DFT results

According to PBEsol, Ta2Nb3N5 in P-6m2 has a volume of 10.7 Å³/atom.

According to PBEsol, a sheet of TlGaTe2 (remark: without LO-TO splitting) has a highest Γ-point phonon frequency of 234 cm^-1.

At the PET-MAD-S 1.6+D3(BJ) (machine-learned potential) level, CaGeF4 in P4/nmm shows a volume of 13.1 Å³/atom.

At the r²SCAN level, ScAlN2 in Pna21, orthorhombic (remark: doubtful: it includes the strain energy of another functional's geometry) shows a total-energy difference E − E_R-3m of -3.63 meV atom⁻¹.

According to MEAM (force field), CoAl3 in Pm-3m, cubic (remark: without LO-TO splitting) has a highest Γ-point phonon frequency of 400 cm^-1.

According to PBE, iron trigallide in P42/mnm, tetragonal (-1.5% (001) biaxial strain) has a volume of 15.9 Å³/atom. When unstrained FeGa3 (P42/mnm) is measured, the volume is 16.12 Å³/atom (diffraction).

At the PBEsol level, MgMnCo2Ag2 in P21/m (-1.5% uniaxial strain along [001]) shows an a-axis length of 5.290 Å, a b lattice parameter of 4.012 Å, a c lattice constant of 7.929 Å, a mass per unit volume of 8.253 g/cm³, an average nearest-neighbor distance ⟨dNN⟩ of 2.467 Å and a minimum first-shell distance around Mg of 2.550 Å.

At the SevenNet-l3i5 (machine-learned potential) level, GeSiO4 in P21, monoclinic (-1.5% strain applied along the [100] axis) shows a strain-induced change in total energy of 0.575 meV atom⁻¹ and a uniaxial tensile stress (negative in compression) of -0.792 GPa.

At the PBEsol level, antiperovskite Fe3ZnN shows a density of states within about 0.2 eV of the Fermi energy of 0.930 states/eV per atom, a spin polarization ratio near the Fermi energy of 3.66 % and a maximum local spin moment of 1.553 Bohr magnetons.

According to PBE, K2TaNbO6 in P4/mmm, tetragonal (under an applied pressure of 5 GPa) has a relative volume variation of -2.556 %.

According to PBE, InAl2GaO6 in R3 (+1% biaxial strain in the (0001) plane) (remark: without LO-TO splitting) has a highest Γ-point phonon frequency of 657 cm^-1.

At the PET-MAD-S 1.6 (machine-learned potential) level, Tl2ClBr in P4/mmm, tetragonal shows a shear modulus (VRH average) of 8.66 GPa, a Hill-averaged Young's modulus of 23.02 GPa, an elastic modulus C11 of 41.33 GPa, an elastic modulus C12 of 13.12 GPa, an elastic modulus C13 of 13.21 GPa and an elastic modulus C33 of 41.18 GPa.

At the PBE level, Ca2Nb3Co8Ni6 in R-3m shows a net magnetic moment μ of 0.47 μB per atom.

At the PBEsol level, HfO2 in Pca21 (+2% uniaxial strain along [100], other dimensions held) shows a lowest zone-center optical phonon frequency (negative if imaginary) of 119.0 cm^-1, an average electronic part of the relative permittivity of 5.065 and a directionally averaged long-wavelength refractive index of 2.251. In experiments on unstrained HfO2 (phase not stated), the electronic permittivity is 4 (refractive index squared) and the refractive index is 1.95 (infrared).

According to LDA, α-Sn in Fd-3m has a density of states within about 0.2 eV of the Fermi energy of 0.064 states/eV per atom, a shear modulus (VRH average) of 23.02 GPa, a Hill-averaged Young's modulus of 59.08 GPa, an elastic modulus C11 of 67.00 GPa, an elastic modulus C12 of 34.73 GPa and an elastic modulus C44 of 29.20 GPa. Experiment gives it a C11 of 69.1 GPa (α (diamond cubic)), a C12 of 29.3 GPa (semiconducting form) and a C44 of 36.2 GPa (gray tin). Experiment gives Sn (I41/amd) a Young's modulus of 53.94 GPa (polycrystal, 298 K). Experiment gives Sn (tetragonal, I41/amd) a shear modulus of 20.4 GPa (polycrystal).

At the PBEsol level, a sheet of ZrCl (+0.8% biaxial strain in its plane) shows an electron work function of 3.83 eV.

At the HSE06@PBE level, GeSi7 in Amm2 shows a computed Eg^dir of 1.198 eV.

At the PBEsol level, a two-dimensional structure of chromium thiophosphate shows a maximum local spin moment of 2.760 Bohr magnetons.

According to r²SCAN, GaAlSe3 in C2/m, monoclinic (remark: doubtful: it includes the strain energy of another functional's geometry) has a formation energy of -0.77 eV/atom.

According to rev-vdW-DF2, ferrous chloride in C2/m, monoclinic (remark: not the ground state; doubtful) has a density of states within about 0.4 eV of the Fermi energy of 0.933 states/eV per atom.

At the PBEsol level, zinc-blende ZnO shows a volume of 11.8 Å³/atom. When ZnO (P63mc) is measured, the volume is 11.80 Å³/atom (diffraction).

According to Tersoff (force field), hexagonal-diamond germanium in P63/mmc, hexagonal (-3% (0001) biaxial strain, out-of-plane dimension fixed) has a lowest zone-center optical phonon frequency (negative if imaginary) of 116.6 cm^-1.

According to PBEsol, MgZnO2 in Pmc21, orthorhombic has an a-axis length of 3.270 Å, a b lattice parameter of 5.609 Å, a c lattice constant of 5.157 Å, a mass per unit volume of 4.273 g/cm³ and an average nearest-neighbor distance ⟨dNN⟩ of 1.966 Å.

At the PBE+D3(BJ) level, vanadium diselenide in P-3m1, trigonal shows a density of states within about 0.2 eV of the Fermi energy of 0.617 states/eV per atom, a spin polarization ratio near the Fermi energy of -0.84 % and a maximum local spin moment of 0.531 Bohr magnetons.

According to r2SCAN+D3(BJ), Ga8Te3Se3S2 in Pm, monoclinic has an average nearest-neighbor distance ⟨dNN⟩ of 2.450 Å, an a-axis length of 6.628 Å, a b lattice parameter of 3.842 Å, a c lattice constant of 16.29 Å, an angle between the a and c axes of the conventional cell of 90.73 ° and an average distance from the Ga site to its 4 nearest neighbors of 2.487 Å.

At the PBEsol level, L12 LuPd3 shows an a-axis length of 4.023 Å, a mass per unit volume of 12.61 g/cm³ and an average nearest-neighbor distance ⟨dNN⟩ of 2.845 Å. As measured, LuPd3 (Pm-3m) has a = 4.029 Å (diffraction).

According to PBE, Cd2ZnSeTe2 in P3m1, trigonal has a hole effective mass (harmonic mean over directions) of 0.170 mₑ, a shear modulus (VRH average) of 14.46 GPa, a Hill-averaged Young's modulus of 38.86 GPa, an elastic modulus C11 of 64.90 GPa and an elastic modulus C12 of 30.77 GPa.

According to PBE, GdFeGa2 in Cmmm has a mass per unit volume of 7.671 g/cm³, an average nearest-neighbor distance ⟨dNN⟩ of 2.609 Å, an a-axis length of 4.169 Å, a b lattice parameter of 17.69 Å, a c lattice constant of 4.140 Å and an average distance from the Fe site to its 6 nearest neighbors of 2.454 Å.

At the r2SCAN+SOC level, HfTa2Nb2C5 in P1, triclinic (Cm ordering) shows a computed bandgap energy of 0.00 eV.

According to GW (G0W0 from PBE), ZrO2 in P42/nmc (-1.5% biaxial strain in the (110) plane) has a computed bandgap energy of 5.42 eV. In the lab, unstrained ZrO2 (tetragonal, P42/nmc) shows a band gap of 5.8 eV.

According to rev-vdW-DF2, Hf2ZrTi2N5 in Cm, monoclinic has a density of states within about 0.2 eV of the Fermi energy of 0.401 states/eV per atom.

According to PBEsol, FeCoMnNi in Pmmm, orthorhombic has a volume of 10.4 Å³/atom.